- NaAlTe2 (sodium aluminum telluride) (#140): GGA-PBE (remark: doubtful) m_h* (harmonic average over directions) 0.728 mₑ
- CsLiCoF4 (cesium lithium cobalt fluoride) (#123), at 3 GPa: GGA-PBE magnetization M 0.00 μB per atom
- Cd2STe (#156), +1.5% biaxial strain in the (0001) plane: MACE-MPA-0 (machine-learned potential) lowest optical-branch frequency at the BZ center (negative for an imaginary mode) 35.25 cm⁻¹
- CdPbSeTe (P3m1): revPBE+D3(BJ) effective mass of electrons 0.35 mₑ
- InGaS2 (indium gallium sulfide) (#23): PET-OMAD-S (machine-learned potential) V/N 22.0 Å^3/atom
- TaSbSe5 (#107): r²SCAN heat of formation 0.03 eV/atom
- Sn2GePb (#156), -3% uniaxial strain along [0001]: GGA-PBEsol V/N 32.4 Å^3/atom
- ZrSeTe, sheet: HSE (remark: doubtful) ionization potential (IP) 5.97 eV
- vacancy-ordered double perovskite Cs2PtCl6 (#225): r²SCAN static k value 5.0
- TiAl2NbCo8 intermetallic (#160): MACE-MPA-0 (machine-learned potential) arithmetic mean of the Voigt and Reuss shear moduli 67.17 GPa, Young's modulus (Voigt–Reuss–Hill average) 179.8 GPa, elastic tensor component C11 279.8 GPa, elastic tensor component C12 144.7 GPa, elastic tensor component C13 131.8 GPa, elastic tensor component C33 295.6 GPa
- ZrSiSe (#129): DFT-LDA V/N 17.6 Å^3/atom [observed: volume = 18.30 Å³/atom (diffraction)]
- CuAu-ordered CuInS2 (P-4m2), at 2 GPa: DFT-LDA calculated energy gap 0.00 eV [observed: CuInS2 (chalcopyrite, I-42d) at ambient pressure: band gap = 1.5 eV]
- Zn2GaAl3O8 (Cm), -2% uniaxial strain along [001]: GGA-PBE elastic strain energy 2.145 meV per atom, σ_uniaxial (tensile > 0) -3.183 GPa
- GaSb (gallium antimonide): GGA-PBEsol arithmetic mean of the Voigt and Reuss shear moduli 30.36 GPa, Young's modulus (Voigt–Reuss–Hill average) 75.90 GPa, elastic tensor component C11 79.67 GPa, elastic tensor component C12 36.06 GPa, elastic tensor component C44 37.90 GPa, Poisson's ratio (Voigt–Reuss–Hill average) 0.250 [observed: shear modulus = 34 GPa (polycrystal, 298 K), Young's modulus = 88 GPa (zincblende, isotropic polycrystal average), C11 = 88.5 GPa (ZnS type, single crystal, adiabatic), C12 = 40.3 GPa (at 298 K, from ultrasonic wave velocities), C44 = 43.22 GPa (zinc blende, single crystal, 296 K, ultrasound), Poisson's ratio = 0.248 (isotropic average of measured elastic constants)]
- ScBAl2N4 (#6): PW91 V/N 10.2 Å^3/atom
- GaAlAsSb (P3m1), +1.6% biaxial strain in the (0001) plane: r²SCAN (remark: without LO-TO splitting) top zone-centre optical mode 316 cm⁻¹
- CuSnO2 (Pm): LDA+U density of electronic states g(E) within roughly 0.4 eV on either side of the Fermi level 0.336 states/eV per atom
- CaAl2Si2O8 (#165): PBEsol0 calculated energy gap 7.13 eV
- Ru3Rh2 intermetallic (#12): GGA-PBE V/N 13.9 Å^3/atom
- LiAgGa2 intermetallic (#10): GGA-PBEsol heat of formation -0.19 eV/atom
- ZrTiSi4 (zirconium titanium silicide) (#22), -1.6% biaxial strain in the (010) plane: r²SCAN density of electronic states g(E) within roughly 0.2 eV on either side of the Fermi level 0.326 states/eV per atom, elastic strain energy 10.76 meV per atom, mean biaxial stress (tension positive) -7.137 GPa
- beta-GaN: r²SCAN+D4 arithmetic mean of the Voigt and Reuss shear moduli 116.5 GPa, Young's modulus (Voigt–Reuss–Hill average) 293.6 GPa, elastic tensor component C11 292.8 GPa, elastic tensor component C12 159.2 GPa, elastic tensor component C44 169.0 GPa [observed: C11 = 285 GPa (4.7 K, picosecond acoustics); GaN (F-43m): Young's modulus = 293 GPa (film, Berkovich nanoindentation), C12 = 149 GPa (film, 515 nm, 295 K, surface Brillouin scattering), C44 = 157.7 GPa (film, 515 nm, 295 K, surface Brillouin scattering); GaN (wurtzite, P63mc): shear modulus = 121 GPa (single crystal, indentation)]
- BeCd3S3Se (#160): PET-OMAD-S (machine-learned potential) arithmetic mean of the Voigt and Reuss shear moduli 16.89 GPa, Young's modulus (Voigt–Reuss–Hill average) 46.38 GPa, elastic tensor component C11 76.26 GPa, elastic tensor component C12 48.29 GPa, elastic tensor component C13 46.13 GPa, elastic tensor component C33 125.0 GPa
- SnSiO4 (#65), +4.5% shear strain between [001] and [010]: HSE06@PBE calculated E_g (direct) 4.159 eV